Calculated properties

| crystal | space group | system | theory | remark | mean atomic volume [Å^3/atom] | expt. |
|---|---|---|---|---|---|---|
| WO3 | Pbcn | at 9 GPa | r2SCAN+rVV10+SOC | - | 11.8 | WO3 (P21/c) at ambient pressure: volume = 13.22 Å³/atom (diffraction) |
| GaAlBN3 | Imm2 | - | MACE-MPA-0 (machine-learned potential) | - | 9.2 | - |
| rhombohedral CsNa₂CeCl₆ | R3, rhombohedral | - | MACE-MPA-0 (machine-learned potential) | - | 32.4 | - |
| rhombohedral ordered AlAs₀.₅Sb₀.₅ | R3m, rhombohedral | +1% uniaxial strain parallel to [112̄0] | PET-MAD-S 1.6 (machine-learned potential) | - | 26.3 | - |
| cubic WNi₄Cu | F4̄3m, cubic | - | r²SCAN | - | 11.4 | - |
| triclinic AgCuGa₂SeSTe₂ | P1, triclinic | - | r²SCAN | - | 25.1 | - |
| YCoIn5 | P4/mmm | - | HSE | - | 21.9 | - |
| hexagonal ZrHf₂B₆ | P6/mmm, hexagonal | - | GGA-PBEsol | - | 9.9 | - |
| alpha-Li₂O | - | - | DFT-LDA | - | 7.8 | volume = 8.19 Å³/atom (diffraction) |
| ZrTi2O6 | Cm | - | OFR2 | - | 11.5 | - |
| cubic Nb₃WO₈ | Pm3̄m, cubic | +1.6% uniaxial strain parallel to [111] | DFT-LDA | - | 9.9 | - |
| HfTiPt2W2 | Imm2 | - | r²SCAN | - | 17.2 | - |
| tetragonal K₂FeGeTe₄ | I4̄2m, tetragonal | -0.5% uniaxial strain parallel to [001] | HSE | doubtful: the cell isn't fully relaxed | 33.3 | - |
| orthorhombic ordered Rb₀.₅K₀.₅AuSe | Amm2, orthorhombic | - | DFT-LDA | - | 28.0 | - |
| orthorhombic ordered Hg₀.₅Zn₀.₅S | Pna2₁, orthorhombic | (001) plane strained biaxially by -1% | r²SCAN | - | 22.2 | - |
| trigonal ordered Mg₀.₅Cd₀.₅S₀.₅Te₀.₅ | P3m1, trigonal | +1% uniaxial strain parallel to [0001] | r²SCAN | - | 29.2 | - |
| antiperovskite Mn3InN | Pm-3m | - | GGA-PBEsol | - | 11.2 | - |
| monoclinic SnHf₂S₂Se₄ | C2, monoclinic | - | r2SCAN+D3(BJ) | - | 25.0 | - |
| trigonal HfPtSSe₃ | P3m1, trigonal | - | r2SCAN+D3(BJ) | - | 22.9 | - |
| cubic CdTe | - | - | r²SCAN | - | 35.3 | volume = 34.01 Å³/atom (diffraction) |
| monoclinic ordered Mg₀.₅Zn₀.₅SiP₂ | Cm, monoclinic | - | DFT-LDA | - | 19.4 | - |
| NbV2Al | I4/mmm | - | HSE | - | 15.0 | - |
| InB3As4 | R3m | at 10 GPa | DFT-LDA | - | 14.6 | - |
| trigonal ordered Cs₀.₅Rb₁.₅KAs | P3m1, trigonal | pressure: 3 GPa | HSE | - | 35.7 | - |
| TiCoSi | P-62m | - | optB88-vdW | - | 13.1 | - |
| tetragonal PbCdSn₂Sb₄ | I4̄, tetragonal | - | GGA-PBEsol | - | 37.2 | - |
| tetragonal Nb₃IrPt₂ | P4/mmm, tetragonal | - | GGA-PBEsol | - | 15.7 | - |
| tetragonal Cs₂MgCl₄ | I4/mmm, tetragonal | - | GGA-PBEsol | - | 30.5 | Cs2MgCl4 (Pnma): volume = 34.72 Å³/atom (diffraction) |
| monoclinic SrTe₂ | C2/c, monoclinic | - | PET-OMat-S (machine-learned potential) | - | 37.5 | - |
| Ca2PtPd | Fm-3m | - | DFT-LDA | - | 19.7 | - |
| rhombohedral AuIn₂Sn₂Sb | R3̄m, rhombohedral | - | rMS-RPBEl | - | 25.6 | - |
| monoclinic Cu₂CdSnSTe₃ | Cm, monoclinic | - | HISS+SOC | - | 27.7 | - |